Simulation summary

compound  space group  system  method  remark  computed band gap [eV]  expt.
Zr4AsSe5  C2/m  -2.4% biaxial strain in the (001) plane  DFT-PBEsol  -  0.0  -
trigonal Mo$_2$SSe$_2$Te  P3m1  under biaxial strain of +2% in the (0001) plane  HSE03  -  0.4  -
CrPt5  P4/mmm  -  MS1  -  0.0  -
monoclinic C$_6$H$_{10}$Te$_6$  C2  at a pressure of 6 GPa  optB88-vdW  -  0.0  -
tetragonal TaGe$_2$  P4/nmm  -  DFT-HSE06  -  0.0  TaGe2 (C40, P6222): band gap 0 eV (a metal, no gap)
tetragonal Li$_5$PO  P4/mmm  -  r2SCAN0  -  2.2  -
monoclinic C$_2$H$_8$FN$_4$O$_4$P  Cc  uniaxially strained by -0.5% along [001]  DD-RSH-CAM  -  9.6  -
monoclinic BiTaSe$_4$  C2/m  at the lattice parameters of BiTaS$_4$  HSE06+D3(BJ)  -  0.0  -
monoclinic ZrTi$_2$Se$_6$  C2/m  -  HSE06+D3(BJ)  doubtful  0.2  -
monoclinic Sn$_2$CdO$_3$  P2$_1$/m  -  B3PW91  doubtful  0.9  -
monoclinic Be$_2$HgZnTeSe$_3$  Cm  +1.6% biaxial strain parallel to (001), zero out-of-plane strain  DFT-r2SCAN  -  0.9  -
SnPt3S8  C2/m  +2.4% biaxial strain in the (100) plane  GLLB-SC  -  0.8  -
PbCd3Se2S2  P1  P1 order with 68% unlike pairs  DD-r2SCANH  -  2.2  -
rhombohedral ZnInBiTe  R3m  -  DFT-HSE06  -  0.0  -
Zn3V2O8  R-3m  +2% biaxial strain in the (0001) plane  DFT-PBEsol  -  2.7  unstrained Zn3V2O8 (Cmce): band gap 2.96 eV (powder, UV-vis absorption edge with integrating sphere)
orthorhombic SiSeS  Pbcm  ordered Pbcm structure with 67% unlike-atom pairs  DFT (LDA)  -  2.2  -
orthorhombic In$_2$Ga$_2$AlSb$_5$  C222  -  DFT-HSE06  -  0.8  -
V2MoO8  Cmm2  +0.75% uniaxial strain along [100]  evGW0@PBEsol  doubtful: differences from other cells or methods may come from unequal k-meshes, smearings or other settings  2.4  -
rutile VO2  P42/mnm  +3% shear strain between [001] and [100]  DFT-HSE06  doubtful: the cells may be in different spin or electronic states, so their differences needn't come from the stated change  1.5  unstrained VO2 (phase not stated): band gap 0.67 eV (semiconducting state, below transition)
monoclinic AuCdAlTe$_3$  Cm  -  DFT (LDA)  -  0.0  -
monoclinic Sc$_2$SSe$_2$  C2/m  -  evGW@r2SCAN  -  2.5  -
KIn3Sb2Te2  P-4m2  -  B3LYP  -  1.1  -
orthorhombic CeGa  Cmcm  under biaxial strain of +2% in the (001) plane  vdW-DF-cx  -  0.0  -
Y2TeS  R-3m  -  AM05  -  0.0  -